Computed values

With r²SCAN, we obtain for LuCrRh₆ in P4/mmm an elastic constant C33 of 339.0 GPa, an elastic constant C44 of 138.8 GPa, a Poisson's ratio from the Hill-averaged bulk and shear moduli of 0.271, a longitudinal sound speed in the polycrystalline material of 5.658 km/s, a transverse sound velocity vt of the polycrystalline aggregate of 3.170 km/s and an elastic-constant Debye temperature TD of 431.7 K.

With GAM, we obtain for ordered Ge₁.₅Si₁.₅N₄ in P-6 an elastic constant C33 of 463.0 GPa, an elastic constant C44 of 92.26 GPa, a Poisson's ratio from the Hill-averaged bulk and shear moduli of 0.269, an empirically estimated Vickers hardness of 16.31 GPa, a longitudinal sound speed in the polycrystalline material of 8.919 km/s and a transverse sound velocity vt of the polycrystalline aggregate of 5.017 km/s.

Calculations on Co₂Ga₂Sn in P-3m1 with r²SCAN yield an elastic constant C33 of 293.9 GPa, an elastic constant C44 of 53.23 GPa, a Poisson's ratio from the Hill-averaged bulk and shear moduli of 0.305, a longitudinal sound speed in the polycrystalline material of 5.231 km/s, a transverse sound velocity vt of the polycrystalline aggregate of 2.768 km/s and an elastic-constant Debye temperature TD of 375.5 K.

With LDA, we obtain for BaAu2 in P6/mmm an elastic constant C33 of 52.83 GPa, an elastic constant C44 of 23.73 GPa, a Poisson's ratio from the Hill-averaged bulk and shear moduli of 0.352, a longitudinal sound speed in the polycrystalline material of 2.761 km/s, a transverse sound velocity vt of the polycrystalline aggregate of 1.321 km/s and an elastic-constant Debye temperature TD of 148.9 K.

With GGA-PBEsol, we obtain for Mg₂ZnBN₃ in P6₃/mmc an elastic constant C33 of 252.6 GPa, an elastic constant C44 of 21.96 GPa, a Poisson's ratio from the Hill-averaged bulk and shear moduli of 0.348, a longitudinal sound speed in the polycrystalline material of 7.191 km/s, a transverse sound velocity vt of the polycrystalline aggregate of 3.472 km/s and an elastic-constant Debye temperature TD of 506.5 K.

With GGA-PBEsol, we obtain for TiRu₄Ge₃ in I4/mmm an elastic constant C33 of 422.0 GPa, an elastic constant C44 of 56.62 GPa, a Poisson's ratio from the Hill-averaged bulk and shear moduli of 0.342, a longitudinal sound speed in the polycrystalline material of 5.901 km/s, a transverse sound velocity vt of the polycrystalline aggregate of 2.894 km/s and an elastic-constant Debye temperature TD of 406.0 K.

With r²SCAN, we obtain for Ca₄NiO₆ in R-3c an elastic constant C33 of 265.7 GPa, an elastic constant C44 of 73.51 GPa, a Poisson's ratio from the Hill-averaged bulk and shear moduli of 0.257, a longitudinal sound speed in the polycrystalline material of 7.510 km/s, a transverse sound velocity vt of the polycrystalline aggregate of 4.297 km/s and an elastic-constant Debye temperature TD of 618.9 K.

With r²SCAN+rVV10, we obtain for TiPtS₂Se₂ in P-3m1 (constrained to the TiSnS₂Se₂ lattice) an elastic constant C33 of 7.54 GPa, an elastic constant C44 of 5.89 GPa and a Poisson's ratio from the Hill-averaged bulk and shear moduli of 0.184.

With GGA-PBEsol, we obtain for YGeTaO₆ in P312 an elastic constant C33 of 194.9 GPa, an elastic constant C44 of 78.49 GPa, a median optical transition energy of 8.459 eV, a Poisson's ratio from the Hill-averaged bulk and shear moduli of 0.304, a longitudinal sound speed in the polycrystalline material of 6.306 km/s and a transverse sound velocity vt of the polycrystalline aggregate of 3.346 km/s.

With r²SCAN, we obtain for Al₃Se₂ in R-3m an elastic constant C33 of 139.6 GPa, an elastic constant C44 of 30.98 GPa, a Poisson's ratio from the Hill-averaged bulk and shear moduli of 0.285, a longitudinal sound speed in the polycrystalline material of 5.006 km/s, a transverse sound velocity vt of the polycrystalline aggregate of 2.746 km/s and an elastic-constant Debye temperature TD of 336.8 K.

With GGA-PBEsol, we obtain for HfAlS2 in R-3m an elastic constant C33 of 174.6 GPa, an elastic constant C44 of 23.57 GPa, a Poisson's ratio from the Hill-averaged bulk and shear moduli of 0.190, a longitudinal sound speed in the polycrystalline material of 4.181 km/s, a transverse sound velocity vt of the polycrystalline aggregate of 2.586 km/s and an elastic-constant Debye temperature TD of 313.8 K.

With r²SCAN+rVV10, we obtain for ordered TaSnS₃.₅Se₀.₅ in P3m1 an elastic constant C33 of 36.00 GPa, an elastic constant C44 of 11.23 GPa and a Poisson's ratio from the Hill-averaged bulk and shear moduli of 0.235.

Calculations on CO2 in P42/mnm with LDA yield an elastic constant C33 of 40.50 GPa, an elastic constant C44 of 19.28 GPa and a Poisson's ratio from the Hill-averaged bulk and shear moduli of 0.301. When CO2 (Pa-3) is measured, the Poisson's ratio is 0.26 (80 K).

With r²SCAN, we obtain for Pd₅Mg in P-62m an elastic constant C33 of 235.5 GPa, an elastic constant C44 of 42.92 GPa, a Poisson's ratio from the Hill-averaged bulk and shear moduli of 0.362, a longitudinal sound speed in the polycrystalline material of 4.628 km/s, a transverse sound velocity vt of the polycrystalline aggregate of 2.150 km/s and an elastic-constant Debye temperature TD of 291.5 K.

With r²SCAN, we obtain for LiCaBN₂ in I-4m2 an elastic constant C33 of 97.93 GPa, an elastic constant C44 of 4.91 GPa, a Poisson's ratio from the Hill-averaged bulk and shear moduli of 0.415, a longitudinal sound speed in the polycrystalline material of 6.759 km/s, a transverse sound velocity vt of the polycrystalline aggregate of 2.580 km/s and an elastic-constant Debye temperature TD of 344.8 K.

Calculations on zirconium monosulfide (ZrS) in P-62m with r²SCAN yield an elastic constant C33 of 230.6 GPa, an elastic constant C44 of 76.38 GPa, a Poisson's ratio from the Hill-averaged bulk and shear moduli of 0.301, a longitudinal sound speed in the polycrystalline material of 6.210 km/s, a transverse sound velocity vt of the polycrystalline aggregate of 3.314 km/s and an elastic-constant Debye temperature TD of 407.2 K.

Calculations on Zr₆RuIn₂ in P-62m with HSEsol yield an elastic constant C33 of 175.6 GPa, an elastic constant C44 of 53.59 GPa, a Poisson's ratio from the Hill-averaged bulk and shear moduli of 0.323, a longitudinal sound speed in the polycrystalline material of 4.756 km/s, a transverse sound velocity vt of the polycrystalline aggregate of 2.432 km/s and an elastic-constant Debye temperature TD of 292.6 K.

Calculations on RbLiHgTe₂ in I-4m2 (constrained to the CsLiHgTe₂ lattice) with GGA-PBEsol yield an elastic constant C33 of 25.00 GPa, an elastic constant C44 of 5.29 GPa, a Poisson's ratio from the Hill-averaged bulk and shear moduli of 0.279, a longitudinal sound speed in the polycrystalline material of 2.212 km/s, a transverse sound velocity vt of the polycrystalline aggregate of 1.224 km/s and an elastic-constant Debye temperature TD of 127.1 K.

With r²SCAN, we obtain for Y₂CoIn₈ in P4/mmm an elastic constant C33 of 116.8 GPa, an elastic constant C44 of 29.85 GPa, a Poisson's ratio from the Hill-averaged bulk and shear moduli of 0.286, a longitudinal sound speed in the polycrystalline material of 3.875 km/s, a transverse sound velocity vt of the polycrystalline aggregate of 2.123 km/s and an elastic-constant Debye temperature TD of 248.0 K.

Calculations on cadmium(II) chloride (CdCl₂) in R-3m with rev-vdW-DF2 yield an elastic constant C33 of 24.81 GPa, an elastic constant C44 of 6.81 GPa and a Poisson's ratio from the Hill-averaged bulk and shear moduli of 0.299.

With HSE, we obtain for SrPb2Te3 in P-3m1 an elastic constant C33 of 59.31 GPa, an elastic constant C44 of 35.77 GPa, a Poisson's ratio from the Hill-averaged bulk and shear moduli of 0.250, a longitudinal sound speed in the polycrystalline material of 3.212 km/s, a transverse sound velocity vt of the polycrystalline aggregate of 1.854 km/s and an elastic-constant Debye temperature TD of 186.1 K.

Calculations on beta-RbCuC₂ with SOGGA11 (remark: doubtful: it relaxed to a cell whose proportions differ from the given one's by over 8%) yield an elastic constant C33 of 208.8 GPa, an elastic constant C44 of 2.11 GPa and a Poisson's ratio from the Hill-averaged bulk and shear moduli of 0.279.

Calculations on Ta₄InSnC₂ in P-6m2 with r²SCAN yield an elastic constant C33 of 287.3 GPa, an elastic constant C44 of 108.5 GPa, a Poisson's ratio from the Hill-averaged bulk and shear moduli of 0.285, a longitudinal sound speed in the polycrystalline material of 4.833 km/s, a transverse sound velocity vt of the polycrystalline aggregate of 2.652 km/s and an elastic-constant Debye temperature TD of 352.4 K.

Calculations on NiCu6 in R-3 with GGA-PBEsol yield an elastic constant C33 of 312.7 GPa, an elastic constant C44 of 56.04 GPa, a Poisson's ratio from the Hill-averaged bulk and shear moduli of 0.336, a longitudinal sound speed in the polycrystalline material of 5.323 km/s, a transverse sound velocity vt of the polycrystalline aggregate of 2.647 km/s and an elastic-constant Debye temperature TD of 396.0 K.